First-principles data

compound & symmetry & case & functional & remark & volume [Å³/atom] & experiment \\
\hline
Hf$_2$ZrS$_3$Se$_3$ & #156 & at a pressure of 0.5 GPa & HSE06+D3 & - & 23.8 & - \\
BeMn4Se2Te3 & Cm & - & r²SCAN & not the ground state & 27.5 & - \\
Y$_2$C$_3$N$_6$ & #12 & - & HSE & - & 12.7 & - \\
Zn$_7$S$_6$Te & #44 & - & r2SCAN+D3(BJ)-ATM & - & 20.5 & - \\
Y$_4$AsP$_2$Se & #10 & - & PET-OMat-S (machine-learned potential) & - & 23.5 & - \\
CaPdAg$_4$ & #216 & ε$_{biax}$ = +1% in the (111) plane & LDA & - & 17.9 & - \\
Cd$_2$HgS$_3$ & #44 & - & Stillinger-Weber (force field) & - & 24.9 & - \\
ScZr4In & Cmmm & - & GGA-PBEsol & - & 22.0 & - \\
TaAu & Cmmm & - & r²SCAN & - & 17.3 & - \\
TaNbSi3C5 & P3m1 & - & GGA-PBEsol & - & 11.8 & - \\
Sc$_2$SeS & #194 & - & r²SCAN & - & 18.9 & - \\
GeSn2S2Se4 & P3m1 & - & rVV10 & - & 24.8 & - \\
Y$_6$C$_2$NO$_3$ & #12 & at a pressure of 6 GPa & LDA & - & 13.6 & - \\
Ga$_4$N$_2$PAs & #82 & - & PET-OMat-S (machine-learned potential) & - & 16.3 & - \\
InZnAs$_2$ & #10 & - & r2SCAN+SOC & - & 21.6 & - \\
BaPt$_4$Mg & #216 & - & r²SCAN & - & 19.4 & - \\
Zr$_3$RuZn$_2$ & #123 & - & r2SCAN+rVV10 & - & 17.8 & - \\
hexagonal HfB$_2$ & - & - & LDA & - & 9.5 & volume 9.90 Å³/atom (diffraction) \\
SrZn$_2$AlSi & #107 & - & r²SCAN & - & 19.8 & - \\
WMoS$_4$ & #187 & - & r2SCAN+rVV10 & - & 18.1 & - \\
Ir$_2$NiGa & #123 & - & HSE & - & 12.9 & - \\
InAl$_2$PAs$_2$ & #44 & at a pressure of 4 GPa & MS1 & - & 22.8 & - \\
Pd$_2$AuZn$_3$ & #123 & ε$_{biax}$ = +1% in the (001) plane & r²SCAN & - & 14.6 & - \\
CuSi & #71 & - & r²SCAN & - & 13.8 & - \\
TiMoN$_2$ & #149 & - & optB88-vdW & - & 9.9 & - \\
CaLi$_2$ & #227 & - & PET-MAD-S 1.6 (machine-learned potential) & - & 28.5 & volume 28.94 Å³/atom (diffraction) \\
CaPt3Ga4 & P4/mmm & - & LDA & - & 17.8 & - \\
HfSiO4 & I41/amd & -1% uniaxial strain along [110] & GGA-PBEsol & - & 10.7 & unstrained HfSiO4 (I41/amd): volume 10.73 Å³/atom (diffraction) \\
ScVB$_4$ & #191 & - & LAK & - & 8.9 & - \\
TaTi$_2$N$_3$ & #38 & - & PET-OMAD-S (machine-learned potential) & - & 9.9 & - \\
HfAu$_2$ & #191 & - & r2SCAN+SOC & - & 18.1 & - \\
Zr$_4$Si$_2$CN & #164 & - & r²SCAN & - & 15.8 & - \\